Simulation summary

r²SCAN+U run on Co3Mg2O8 (space group P63mc) finished: heat of formation = -1.59 eV/atom
r2SCAN meta-GGA run on ZnCuCa2 (space group P4/mmm) finished: calcium electric field gradient (Vzz) = 0.00 ×10²¹ V/m², copper electric field gradient (Vzz) = -0.92 ×10²¹ V/m², Cu quadrupolar asymmetry parameter ηQ = 0.00, magnitude of CQ(Cu) = 4.91 MHz, highest Cu NQR frequency = 2.45 MHz, zinc electric field gradient (Vzz) = 0.28 ×10²¹ V/m²
r2SCAN meta-GGA run on CrHf2B6 (space group P6/mmm) finished: N(EF) = 0.13 per eV per atom
r2SCAN meta-GGA run on MoZrHf4 (space group C2/m) finished: zirconium electric field gradient (Vzz) = -5.04 ×10²¹ V/m², Zr quadrupolar asymmetry parameter ηQ = 0.99, magnitude of CQ(Zr) = 21.4 MHz, highest Zr NQR frequency = 5.69 MHz, molybdenum electric field gradient (Vzz) = 5.17 ×10²¹ V/m², Mo quadrupolar asymmetry parameter ηQ = 0.69
r²SCAN+rVV10 run on AuNaTe2 (space group P21/c) finished: V/N = 29.0 Å³ per atom
r2SCAN meta-GGA run on Mo3BaAs3 (space group P63/m) finished: volume-normalized absorption cross section of a small nanosphere in water (400–700 nm) = 8.5 μm²/μm³, volume-normalized absorption cross section of a small nanosphere in water (700–1350 nm) = 3.7 μm²/μm³
r2SCAN meta-GGA run on LuTl3 (space group Pm-3m) finished: D(EF) with spin-orbit interaction = 0.55 per eV per atom
r2SCAN meta-GGA run on Tc2PdCsO8 (space group C2/m) finished: CBM effective mass = 2.30 m_e
r2SCAN meta-GGA run on SrNiCuGe (space group R3m) finished: 4p orbital population per Ge atom (occupied states) = 3.7, barycentre of the filled part of the Ge 4p band referenced to the Fermi energy = -3.25 eV
r2SCAN meta-GGA run on NaMoO2(PO4) (space group P21/c) finished: V/N = 12.8 Å³ per atom [measured: volume = 12.76 Å³/atom (diffraction)]
r2SCAN meta-GGA run on Ag4TiSc (space group P4/mmm) (remark: metallic, and in good metals electrons carry most of the heat) finished: bulk/shear modulus ratio = 3.36, compressional wave velocity = 4.30 km/s, transverse sound velocity = 1.99 km/s, mean sound speed = 2.24 km/s, Debye temp. = 256 K, minimum lattice contribution to the thermal conductivity = 0.68 W/m-K
HSE06 hybrid DFT run on C6H5N2O6Rb (space group P21/c) finished: computed electronic band gap = 2.91 eV